DFT results

ordered Cd0.5Hg0.5BeSe2 [P3m1, #156] by HSE06+D3(BJ) → theoretical minimum direct energy gap 1.498 eV
ordered K2LiAs0.5P0.5 [Amm2, #38] by DFT-r2SCAN → theoretical minimum direct energy gap 1.429 eV
ordered InP0.5As0.5 [P3m1, #156] by r²SCAN+D4 → theoretical minimum direct energy gap 0.588 eV
potassium lanthanum titanium oxide KLaTi2O6 [Amm2, #38], at 8 GPa by HSEsol → theoretical minimum direct energy gap 3.523 eV
GaAlPAs [Pmm2], +1% biaxial strain in the (001) plane by GW (G₀W₀@PBE) → theoretical minimum direct energy gap 1.981 eV
Al2NP [P-6m2, #187] by r²SCANh → theoretical minimum direct energy gap 1.890 eV
monoclinic hafnium(IV) oxide [P2_1/c, #14], +1.5% uniaxial strain along [100] by TPSS → theoretical minimum direct energy gap 4.061 eV [observed: unstrained HfO2 (monoclinic, P21/c): smallest direct gap = 5.61 eV (powder, 300 K, diffuse reflectance)]
CaTiO3 [R3m] by GW (G₀W₀@PBE) → theoretical minimum direct energy gap 4.840 eV [observed: CaTiO3 (orthorhombic perovskite, Pnma): smallest direct gap = 3.5 eV (Gamma-Gamma, approximate)]
cesium rubidium fluoride Cs2RbF3 [I4/mmm, #139], +2.4% biaxial strain in the (110) plane, other dimensions held by rSCAN → theoretical minimum direct energy gap 5.689 eV
yttrium aluminum nitride YAl7N8 [Cmmm, #65] by DFT-PBEsol → theoretical minimum direct energy gap 3.115 eV
GeSn2N4 [P21/m] by HSE06@PBE → theoretical minimum direct energy gap 2.061 eV
calcium titanium tin oxide Ca2TiSnO6 [P4/mmm, #123], on the lattice of Pb2TiSnO6 by DFT-r2SCAN → theoretical minimum direct energy gap 2.802 eV
GaB3N2P2 [Imm2, #44], +0.8% biaxial strain in the (010) plane by PBE+D3(BJ) → theoretical minimum direct energy gap 1.647 eV
CaBaZr2O6 [P4mm] by PBE0@PBE → theoretical minimum direct energy gap 6.001 eV
thortveitite (scandium pyrosilicate) [C2/m, #12] by DFT-r2SCAN → theoretical minimum direct energy gap 5.034 eV
hexagonal InGaO3 [P63/mmc] by DFT-HSE06 → theoretical minimum direct energy gap 3.480 eV [observed: InGaO3 (β-Ga2O3 type, C2/m): band gap = 3.3 eV (approximate)]
magnesium monoxide (MgO) [Fm-3m, #225], +0.8% biaxial strain in the (111) plane by DFT-PBE → theoretical minimum direct energy gap 4.313 eV [observed: unstrained MgO (Fm-3m): band gap = 7.8 eV]
ordered PbZr0.5Ti0.5O3 [I4mm, #107], +1% uniaxial strain along [100] by DFT (LDA) → theoretical minimum direct energy gap 2.553 eV
hafnium titanium oxide Hf2TiO6 [P-3m1, #164], at 5 GPa by PBE0 → theoretical minimum direct energy gap 4.454 eV
ordered Ge0.5Si2.5N4 [Pm, #6] by DFT-r2SCAN → theoretical minimum direct energy gap 4.969 eV
ZrSiO4 [Cmmm] by WC → theoretical minimum direct energy gap 1.274 eV
tetraphosphorus pentasulfide (P4S5) [P2_1/m, #11], +5.4% shear strain between [100] and [010] by PBE0@PBE → theoretical minimum direct energy gap 3.815 eV
tantalum niobium vanadium oxide TaNb2VO10 [Amm2, #38] by DFT-HSE06 → theoretical minimum direct energy gap 3.338 eV
scandium orthotantalate (ScTaO4) [P-4m2, #115] by GW (G₀W₀@PBEsol) → theoretical minimum direct energy gap 4.469 eV